Computed values

Q: What does DFT (PBEsol) give for the (112̄0) surface of ZnCdSe₂ in #160 (4.1 Å film)?
A: The calculated minimum direct energy gap is 2.099 eV.
Measurements on bulk ZnCdSe2 (alloy, F-43m) find a band gap of 2.1 eV (experimental value quoted from Adachi's 2009 compilation).